Calculated properties

SevenNet-l3i5 (machine-learned potential) run on MnRh2NiAl4 in Cmmm, no. 65 finished: formation energy from the elements = -0.79 eV atom⁻¹
DFT (PBE) run on CaTiO2Te in P3m1, no. 156 finished: volumetric mass density = 4.905 g/cc, average nearest-neighbour interatomic distance = 2.219 Å, cell parameter a = 3.660 Å, lattice constant c = 7.222 Å, average Te-site bond length (9 nearest neighbors) = 3.119 Å
hybrid DFT (HSE06) run on cubic PbTiO3 finished: computed direct gap Eg,dir = 2.762 eV
PBE+D3(BJ) run on NbPtSe4 in P2/m, no. 10, on the lattice of NbPtS4 finished: electronic density of states near the Fermi level (within about 0.2 eV) = 0.701 states/eV per atom
DFT (PBEsol) run on ordered FeS0.5Se0.5 in P21/m, no. 11 finished: magnetic moment per atom = 0.00 μ_B/atom
MACE-MPA-0 (machine-learned potential) run on γ-Cu3Sn in Fm-3m, no. 225 finished: structural energy difference relative to the Pmmn form = 51.28 meV per atom
PET-OMat-S (machine-learned potential) run on MgCo6Ga6 in P6/mmm, no. 191 (remark: without LO-TO splitting) finished: ω_max(Γ) = 315 1/cm
DFT (PBEsol) run on Bi-IV in Cmce, no. 64, -0.5% biaxial strain in the (100) plane finished: atomic volume = 30.7 Å³ per atom; vs measured: unstrained Bi (R-3m): volume = 35.39 Å³/atom (diffraction)